First-principles data

LAK gives MoTiCaO₆ (P312) a CBM effective mass of 2.59 m0. PBE predicts that MnFePtNi5 (Imma) (remark: doubtful: it includes the strain energy of another functional's geometry) has an energy relative to the Amm2 ordering of -0.924 meV atom⁻¹. PBE+D3(BJ) predicts that MoWP₂Br₂ (P-6m2) has a volume of 18 Å^3/atom. LDA predicts that hcp Li has a D(E) averaged from about 0.2 eV below to about 0.2 eV above EF of 0.488 states/eV per atom and a Fermi velocity averaged over the Fermi surface of 7.485 10⁵ m/s. PBEsol gives ordered Cd₀.₅Zn₀.₅O (P3m1) a density of 6.310 g cm⁻³, a ⟨dNN⟩ of 2.012 angstrom, a unit-cell parameter a of 3.370 angstrom, a c-axis lattice parameter of 5.614 angstrom and an average distance from the Cd site to its 4 nearest neighbors of 2.161 angstrom. PBE+U predicts that VTlNa₄O₄ (Pmmn) has a unit-cell parameter a of 6.792 angstrom, a unit-cell parameter b of 8.923 angstrom and a c-axis lattice parameter of 5.568 angstrom. PET-OMAD-S+D3(BJ) (machine-learned potential) predicts that demicheleite-(I) (BiSI) (-3% uniaxial deformation along [100]) has an energy relative to the unstrained structure of 3.492 meV atom⁻¹ and an axial stress under uniaxial loading (tensile positive) of -1.398 GPa. MACE-MPA-0 (machine-learned potential) gives Al₂Ni₂CoTi (Amm2) (+0.8% uniaxial deformation along [010]) a volume of 13 Å^3/atom. PBE gives Sn3SeTe2 (P-3m1) (-2.25% biaxial strain in the (0001) plane) a volume of 31 Å^3/atom. PBE+D3(BJ) predicts that MoTaS₂Se₂ (P3m1) (under 4.5 GPa pressure) has a (V − V0)/V0 of -6.642 %. LDA predicts that LiW2O4 (Fd-3m) has a D(E) averaged from about 0.4 eV below to about 0.4 eV above EF of 0.397 states/eV per atom. PBEsol gives Sn₄SeSTe₂ (P2/m) (keeping the Pb₄SeSTe₂ lattice) a bulk modulus B0 of 37 GPa. PBEsol gives delafossite LuAgO2 (R-3m) (+1.5% uniaxial strain along [11-20], other dimensions held) a ⟨dNN⟩ of 2.092 angstrom, a shortest Lu–neighbor distance in the first coordination shell of 2.225 angstrom and a longest Lu–X distance (X = first-shell neighbor) of 2.235 angstrom. LDA gives MoHfSe₃Te (P3m1) (remark: doubtful: it includes the strain energy of another functional's geometry) a heat of formation of -0.7 eV per atom. r2SCAN gives ordered Sn₀.₄Si₀.₆ (Imm2) a density of 4.184 g cm⁻³, a ⟨dNN⟩ of 2.517 angstrom, a unit-cell parameter a of 4.137 angstrom, a unit-cell parameter b of 4.167 angstrom, a c-axis lattice parameter of 29.62 angstrom and an average distance from the Sn site to its 4 nearest neighbors of 2.625 angstrom. Experimentally, CsF (Fm-3m) has a density of 4.64 g/cm³ (single crystal) and a = 6.01 Å (cF8). r2SCAN predicts that B1 CsF has a density of 4.638 g cm⁻³, a ⟨dNN⟩ of 3.007 angstrom, a unit-cell parameter a of 6.014 angstrom and an average distance from the Cs site to its 6 nearest neighbors of 3.007 angstrom. PBE predicts that SbNbO₄ (Cmmm) (remark: doubtful: the gap is so narrow that the bands may be inverted) has a CBM effective mass of 0.22 m0. PET-OMat-S (machine-learned potential) gives Li6NSb (P-6m2) (remark: without LO-TO splitting) a highest-frequency Γ mode without LO–TO splitting of 569 cm-1. SevenNet-0 (machine-learned potential) predicts that ordered Ta₀.₅Nb₀.₅P (Imm2) (Imm2 configuration, 33% heteroatomic pairs) has a heat of formation of -0.9 eV per atom. Experiment gives BN (cubic, F-43m) a Poisson's ratio of 0.12. rev-vdW-DF2 predicts that BN (P-6m2) (initial symmetry P-6m2) has a C33 of 36.57 GPa, a C44 of 6.22 GPa and a ν_VRH of 0.220. Experimentally, CdTe (zinc blende, F-43m) at ambient pressure has a band gap of 1.47 eV (298 K). HSE06@PBE gives CdTe (under 2 GPa pressure) a calculated direct band gap of 1.596 eV. MS2 gives Sn₂Mo₃Hf₃ (R32) (+1.2% (11-20) biaxial strain) a D(E) averaged from about 0.2 eV below to about 0.2 eV above EF of 0.985 states/eV per atom. vdW-DF2 gives Ir₃TiO₈ (P2/m) (+3% uniaxial deformation along [001]) a D(E) averaged from about 0.4 eV below to about 0.4 eV above EF of 0.459 states/eV per atom, an energy relative to the unstrained structure of 3.179 meV atom⁻¹ and an axial stress under uniaxial loading (tensile positive) of 3.140 GPa. HSE06@PBE predicts that Sb₂SSeI₂ (Pmn2₁) (+2.4% uniaxial deformation along [010]) has a calculated band gap of 2.1 eV. optB88-vdW predicts that VWSeTe₃ (P3m1) (-1.2% (0001) biaxial strain) has a total magnetic moment per atom of 0.2 μB per atom. PBE+D3(BJ) gives Mo₃TaS₅Se₃ (Pm) a volume of 19 Å^3/atom. PBEsol gives NaLaHf2O6 (Pmm2) a heat of formation of -3.4 eV per atom. r2SCAN predicts that SnSi₅ (P3m1) has a C33 of 181.9 GPa, a C44 of 50.76 GPa, a ν_VRH of 0.221, an estimated Vickers hardness (empirical correlation) of 8.606 GPa, a speed of sound (longitudinal, polycrystalline) of 7.044 km s⁻¹ and an aggregate shear-wave velocity VS of 4.217 km s⁻¹. Experimentally, ZrSiO4 (I41/amd) has a volume of 10.93 Å³/atom (diffraction). MACE-MPA-0 (machine-learned potential) gives ZrSiO₄ (P2₁) a volume of 18 Å^3/atom. PBE predicts that CdY₂Se₄ (P3m1) (under 1.5 GPa pressure) has a CBM effective mass of 0.78 m0. rev-vdW-DF2 predicts that Hf4Co7Ge6 (Im-3m) (+0.75% biaxial strain in the (110) plane) has a D(E) averaged from about 0.4 eV below to about 0.4 eV above EF of 0.492 states/eV per atom. PBE gives ZnMnS₂ (Cm) (+0.75% (001) biaxial strain) a calculated band gap of 1.4 eV.